First-principles data

According to PBEsol, Mn₃MoGe₂C₂ (space group P3m1) has a C13 of 164.2 GPa, a C33 of 318.2 GPa, a C44 of 110.8 GPa, a max. atomic spin moment ms of 1.684 μ_B, a νH of 0.307 and a longitudinal sound velocity vl (polycrystalline) of 6.413 km/s.
At the r2SCAN level, Hg₄BeSSe₄ (space group R3m) shows a crystal density of 7.333 g/cm^3, a mean NN distance of 2.491 Å, a lattice parameter a of 4.172 Å, a c of 52.26 Å and a ⟨dNN⟩ (Hg site, 4-fold coordination) of 2.625 Å.
According to PBEsol, IrLaCa (space group I4mm) has a ΔHf of -0.4 eV atom⁻¹.
According to PBEsol, Cd₃Mg₂S₃Se₂ (space group R3m) (under biaxial strain of -1.5% in the (0001) plane) (remark: without LO-TO splitting) has a highest-frequency Γ mode without LO–TO splitting of 360 1/cm.
At the PBEsol level, NaAg3HfS4 (space group P-43m) (+2.25% shear strain between [001] and [110]) shows an energy relative to the unstrained structure of 0.380 meV atom⁻¹ and a σ_shear of 0.224 GPa.
At the PBEsol level, Mn₂Fr₂BrCl₅ (space group Amm2) (+2.4% axial strain in the [100] direction) (remark: not the ground state) shows a max. atomic spin moment ms of 4.434 μ_B, an energy relative to the unstrained structure of 2.253 meV atom⁻¹ and an applied uniaxial stress (σ > 0 for tension) of 1.025 GPa.
According to PBEsol, Rh₂BaAs (space group R3̄m) (in the BaRh₂Sb lattice) has an average DOS within approximately ±0.2 eV of the Fermi level of 0.432 states/eV per atom, an average electron speed at the Fermi level of 3.831 10⁵ m/s, a directionally averaged bare plasma frequency of 3.190 eV, a Drude plasma frequency for light polarized in the basal plane of 3.837 eV, an intraband plasma energy for polarisation parallel to the c axis of 1.042 eV and a direction-averaged ρλ of 24.42 10⁻¹⁶ Ω m².
At the MACE-MPA-0 (machine-learned potential) level, ZnRbAs (space group P6̄m2) shows a bulk modulus B0 of 30 GPa.
At the r²SCAN+D3(BJ)-ATM level, cadmium orthosilicate (space group I4̄2m) shows a ΔHf of -2.0 eV atom⁻¹.
At the r2SCAN level, CaRhCu4 (space group F-43m) (on the lattice of CaAgCu4) shows an electron-phonon mass enhancement parameter λ of 0.349 and an electron MFP at 300 K of 4.793 nm.
According to rSCAN, Al₃Ga₃Sb₅As (space group P3m1) (remark: doubtful: it includes the strain energy of another functional's geometry) has a ΔHf of -0.3 eV atom⁻¹.
According to HLE17, Ag₂MgSiSSe₃ (space group Cm) has a calculated lowest direct band-gap energy E_dir of 1.859 eV.
According to PBEsol, SnCaAs₂ (space group I4̄2d) has a hole effective mass (harmonic mean over directions) of 0.214 m_0.
Experiment gives unstrained InNi3 (P63/mmc) a = 5.332, c = 4.234 Å. At the r2SCAN level, hexagonal InNi₃ (under biaxial strain of +1.5% in the (112̄0) plane) shows a lattice parameter a of 5.330 Å, a c of 4.247 Å, a crystal density of 9.381 g/cm^3, a mean NN distance of 2.511 Å, a smallest first-neighbour distance of nickel of 2.476 Å and a longest Ni–X distance (X = first-shell neighbor) of 2.851 Å.
According to vdW-DF-cx, RhWTa₂ (space group Fm3̄m) has an atomic volume of 16 Å3/atom.
According to rVV10, Hf₃Se₄Te₂ (space group C2/m) (under biaxial strain of -4.5% in the (100) plane) (remark: without LO-TO splitting) has a highest-frequency Γ mode without LO–TO splitting of 209 1/cm.
At the HSE06 level, ordered ZnS₀.₂Te₀.₈ (space group R3m) shows a calculated lowest direct band-gap energy E_dir of 1.463 eV and a hole effective mass (harmonic mean over directions) of 0.268 m_0.
According to PBEsol, Cu₄Si (space group I4/m) has an average DOS within approximately ±0.4 eV of the Fermi level of 0.259 states/eV per atom.
According to r2SCAN, In4AlP4Sb (space group Imm2) (-0.75% uniaxial strain along [010]) has an atomic volume of 26 Å3/atom.
At the PBEsol level, AlTl₃Ca₂ (space group Cm) shows an atomic volume of 26 Å3/atom.
According to LDA, GaIn₄AsSb₄ (space group Imm2) (P = 1.5 GPa) has a calculated band-gap energy of 0.0 eV.
According to r2SCAN, TiHf₃Zr₄Ge₄ (space group I4̄2m) (in the Zr₄TiNb₃Ge₄ lattice) has a min. optical phonon freq. at Γ (imag. as negative) of 71.84 1/cm.
At the Stillinger-Weber (force field) level, ZnHg₃STe₃ (space group R3m) shows a Voigt–Reuss–Hill shear modulus of 16.84 GPa, a Hill-averaged Young's modulus of 45.37 GPa, a C11 of 74.34 GPa, a C12 of 38.69 GPa, a C13 of 35.46 GPa and a C33 of 75.82 GPa.
According to r2SCAN, SrCaCu2Ga2 (space group P-3m1) has a ΔHf of -0.3 eV atom⁻¹.